Computed values

## hcp hafnium, 4.5 GPa
WC results
N(E) within ~0.2 eV of EF: 0.785 states/eV per atom
average vF: 3.490 10⁵ m/s

## CsCl-type RhMg (Pm-3m)
r²SCAN results
remark: doubtful
N(E) within ~0.2 eV of EF: 0.484 states/eV per atom
average vF: 7.452 10⁵ m/s

## HfVMoC₂ (R3m)
GGA-PBE results
N(E) within ~0.2 eV of EF: 0.308 states/eV per atom

## TaN (tantalum mononitride) (P6₃/mmc)
SCAN results
N(E) within ~0.2 eV of EF: 0.150 states/eV per atom
average vF: 4.362 10⁵ m/s

## Li (Im-3m)
r²SCAN results
N(E) within ~0.2 eV of EF: 0.438 states/eV per atom
average vF: 9.297 10⁵ m/s
free-carrier plasma energy averaged over all directions: 6.949 eV
ρ0λ averaged over transport directions: 9.705 10⁻¹⁶ Ω m²
experiment: plasma energy 6.4 eV (by fitting optical data)

## rock salt titanium monocarbide (Fm3̄m), -1.2% equibiaxial strain in (001)
rev-vdW-DF2 results
N(E) within ~0.2 eV of EF: 0.148 states/eV per atom
free-carrier plasma energy averaged over all directions: 3.606 eV
ωp (basal plane): 3.611 eV
intraband plasma energy for polarisation parallel to the c axis: 3.597 eV
ρ0λ averaged over transport directions: 23.14 10⁻¹⁶ Ω m²
product of resistivity and electron mean free path in the ab plane: 23.26 10⁻¹⁶ Ω m²

## AlWMoNi (F-43m)
GGA-PBEsol results
N(E) within ~0.2 eV of EF: 0.833 states/eV per atom
average vF: 3.081 10⁵ m/s
GH: 68.04 GPa
E_VRH: 185.5 GPa
c11: 277.7 GPa
c12: 200.7 GPa

## hexagonal Ag2O (P-3m1), on the lattice of Ag2F
GGA-PBEsol results
N(E) within ~0.2 eV of EF: 0.857 states/eV per atom
average vF: 2.440 10⁵ m/s